## wurtzite lithium bromide (P6_3mc, #186)
DFT-HSE06 results
calculated minimum direct energy gap: 6.13 eV
calculated band gap including spin-orbit coupling: 5.97 eV
ρ: 2.86 g/cm³
decomposition energy (negative if stable): -908 meV atom⁻¹
measured: LiBr (Fm-3m): band gap 7.6 eV; LiBr (NaCl structure, Fm-3m): band gap 7.6 eV; LiBr (rock salt, Fm-3m): density 3.47 g/cm³ (295 K, X-ray density)

## Ca3AlAs3 (Pnma, #62)
DFT-HSE06 results
calculated minimum direct energy gap: 1.35 eV

## Li7NbO6 (R3, #146)
DFT-HSE06 results
calculated minimum direct energy gap: 5.60 eV

## RbTiSe2 (C2/c, #15)
r²SCAN+rVV10 results
calculated minimum direct energy gap: 1.05 eV

## Ag3MgF6 (P21/c)
DFT-HSE06 results
calculated minimum direct energy gap: 2.12 eV
ρ: 5.55 g/cm³
decomposition energy (negative if stable): 14 meV atom⁻¹

## Bi(N3)3 (bismuth triazide) (P-1, #2)
HSE06+D3 results
calculated minimum direct energy gap: 3.35 eV
calculated band gap including spin-orbit coupling: 2.75 eV
ρ: 3.98 g/cm³
decomposition energy (negative if stable): 682 meV atom⁻¹

## C (Immm)
DFT-HSE06 results
calculated minimum direct energy gap: 1.55 eV
measured: C (Fd-3m): smallest direct gap 7.3 eV (ultraviolet reflectance with Kramers-Kronig analysis)

## α-manganese molybdate (C2/m, #12)
DFT-HSE06 results
calculated minimum direct energy gap: 3.24 eV
calculated band gap including spin-orbit coupling: 3.21 eV